{"compound": "wurtzite zinc selenide", "space_group": "P6₃mc, hexagonal", "method": "PET-MAD-S 1.6 (machine-learned potential)", "volume [Å³ per atom]": 22.8, "observed": "volume 22.39 Å³/atom (diffraction)"}
{"compound": "Pd₆SiGe₂", "space_group": "P6̄, hexagonal", "method": "PBEsol", "volume [Å³ per atom]": 14.5}
{"compound": "GaAl₃P₃As", "space_group": "Amm2, orthorhombic", "method": "PBEsol", "volume [Å³ per atom]": 21.0}
{"compound": "strontium barium lead fluoride (SrBaPbF₆)", "space_group": "P3m1, trigonal", "method": "SevenNet-0 (machine-learned potential)", "volume [Å³ per atom]": 18.5}
{"compound": "Zr₃HfSe₄S₄", "space_group": "C2, monoclinic", "method": "PET-OMAD-S (machine-learned potential)", "volume [Å³ per atom]": 23.8}
{"compound": "Zn₄TeSe₃", "space_group": "P4̄3m, cubic", "method": "SevenNet-0 (machine-learned potential)", "volume [Å³ per atom]": 25.1}
{"compound": "rocksalt niobium monocarbide", "method": "PBEsol", "volume [Å³ per atom]": 11.0, "observed": "volume 11.16 Å³/atom (diffraction)"}
{"compound": "VWSi4", "space_group": "C2/m", "method": "PBE", "volume [Å³ per atom]": 13.3}
{"compound": "yttrium scandium indium nitride (Y₂Sc₂InN₅)", "space_group": "I4/mmm, tetragonal", "method": "SevenNet-0 (machine-learned potential)", "volume [Å³ per atom]": 13.2}
{"compound": "scandium indium nitride (ScInN₂)", "space_group": "P3m1, trigonal", "method": "PBEsol", "volume [Å³ per atom]": 14.8}
{"compound": "hcp strontium", "space_group": "P6₃/mmc, hexagonal", "method": "PET-OMat-S (machine-learned potential)", "volume [Å³ per atom]": 54.8, "observed": "Sr (Fm-3m): volume 56.32 Å³/atom (diffraction)"}
{"compound": "Co-Rh-Al compound CoRhAl₂", "space_group": "P4/mmm, tetragonal", "method": "PBE", "volume [Å³ per atom]": 12.6}